Calculated properties

MgCd4S2Te3 in R3m, (11-20) surface, 4.4 Å film by r2SCAN meta-GGA => computed lowest direct band-gap energy E<sub>dir</sub> 2.622 eV
cesium lithium manganese hydride (Cs<sub>2</sub>LiMnH<sub>6</sub>) in P-3, no. 147, neutral He interstitial defect, pure-element reservoirs, 30-atom supercell by LAK (remark: doubtful: it includes the strain energy of another functional's geometry) => defect formation energy 0.4 eV
titanium manganese telluride (TiMnTe<sub>4</sub>) in P-3m1, no. 164, P on the Te site (next to 3 Ti), 1 of 16 replaced by PET-OMat-S (machine-learned potential) (remark: doubtful: it includes the strain energy of another functional's geometry) => substitution energy E<sub>sub</sub> 0.6 eV
Hf6CoP2 in P31m, Nb substituting for Hf (14-fold site), 1 in 18 by PET-OMAD-S (machine-learned potential) => substitution energy E<sub>sub</sub> 0.1 eV
Sc-Ag-Zn-Al compound ScAgZnAl in F-43m, no. 216, Sn on the Al site, 1 of 8 replaced by vdW-DF3-opt1 => substitution energy E<sub>sub</sub> 0.5 eV
Cd<sub>3</sub>HgS<sub>2</sub>Te<sub>2</sub> in R3m, no. 160, Bi on the Te site (next to 1 Cd and 3 Hg), 1 of 8 replaced by SCAN+rVV10 (remark: doubtful: the moment doesn't fit the electron count, so bands are partly filled on this k-mesh) => computed ε(lowest unoccupied) − ε(highest occupied) 0.000 eV
Fe-Co-Pd compound FeCo<sub>6</sub>Pd in P3m1, no. 156 by DFT (PBEsol) (remark: without LO-TO splitting) => ω<sub>max</sub>(Γ) 300 1/cm
In<sub>2</sub>Al<sub>5</sub>As<sub>6</sub>Sb in R3m, no. 160 by HISS (remark: doubtful) => computed maximum gap around the Fermi energy 0.697 eV
(010)-oriented Pb<sub>3</sub>SnSSe<sub>3</sub> surface in Cm, no. 8, 6.4-Å-thick slab by PET-OMat-S (machine-learned potential) => E<sub>surf</sub> 0.4 J/m^2
monoclinic Ge₃SSeTe in Cm, monoclinic by PET-MAD-S 1.6 (machine-learned potential) (remark: doubtful: it relaxed to a cell whose proportions differ from the given one's by over 8%) => volume per atom 24 Å^3/atom
Sr<sub>2</sub>Ag<sub>2</sub>AsSb in Amm2, no. 38 by BEEF-vdW => DOS within ~0.4 eV of E<sub>F</sub> 0.078 states/eV per atom
Sr-Mg-In-Sn compound SrMg<sub>2</sub>InSn in I4mm, no. 107, (100)-oriented surface, 4.7-Å-thick slab by BEEF-vdW => E<sub>vac</sub> − E<sub>F</sub> 3.6 eV
Ba2In2O5 in C2/m, (001) surface, 5.9 Å film by optB86b-vdW => computed lowest direct band-gap energy E<sub>dir</sub> 1.282 eV; vs experiment: Ba2In2O5 (Ima2): optical gap = 2.94 eV (at an unstated temperature, by diffuse reflectance spectroscopy, on a polycrystal)
Hf-Zr-Sn compound HfZrSn in P4/nmm, no. 129, Pb on the Sn site, 1 of 8 replaced by r2SCAN meta-GGA => substitution energy E<sub>sub</sub> 0.7 eV
Y-Sc-Cu compound YSc<sub>2</sub>Cu, (110) film, approximately 8 Å thick, indexed in the ordered unit cell, with Li on the outermost Sc sites by HISS => E<sub>vac</sub> − E<sub>F</sub> 3.0 eV
strontium magnesium germanide (SrMgGe<sub>3</sub>) in Cmcm, no. 63, (110)-oriented surface, 8.5-Å-thick slab by DFT-LDA => computed energy gap 0.0 eV
orthorhombic SiSe2 in Ibam, Pd substituting for Si, 1 in 16 by evGW0@r²SCAN => computed ε(lowest unoccupied) − ε(highest occupied) 2.057 eV
Fe-Rh-Pd compound Fe<sub>4</sub>RhPd<sub>4</sub> in I4/mmm, no. 139 by BLYP => net magnetization 1.6 μ_B/atom
lanthanum zinc aluminum silicide (La<sub>2</sub>Zn<sub>4</sub>Al<sub>3</sub>Si) in C222, no. 21, Au on the Zn site (site 2 of 3), 1 of 12 replaced by vdW-DF2 => DOS within ~0.4 eV of E<sub>F</sub> 0.317 states/eV per atom
Hf-Zn-Ga compound HfZn<sub>3</sub>Ga<sub>3</sub> in R-3m, no. 166 by r2SCAN meta-GGA => compression modulus 88 GPa
YTaO<sub>4</sub> (yttrium orthotantalate) in I4<sub>1</sub>md, no. 109, (110)-oriented surface, 4.9-Å-thick slab by HSE06 hybrid DFT => E<sub>surf</sub> 0.7 J/m^2
tantalum niobium tungsten silicide (TaNbWSi<sub>6</sub>) in Fmm2, no. 42, (100)-oriented surface, 6.9-Å-thick slab by DFT (PBEsol) => DOS within ~0.2 eV of E<sub>F</sub> 0.650 states/eV per atom
(11-20)-oriented CaMg<sub>2</sub>PBi surface in P3m1, no. 156, 8.9-Å-thick slab by HSE06 hybrid DFT => mean nearest-neighbour distance 2.686 angstrom, height difference between the highest and lowest nuclei in the film 7.771 angstrom, smallest interatomic separation 2.528 angstrom
calcium lanthanum yttrium carbide (CaLaY<sub>2</sub>C<sub>8</sub>) in Imma, no. 74 by v2-sregTM => DOS within ~0.4 eV of E<sub>F</sub> 0.232 states/eV per atom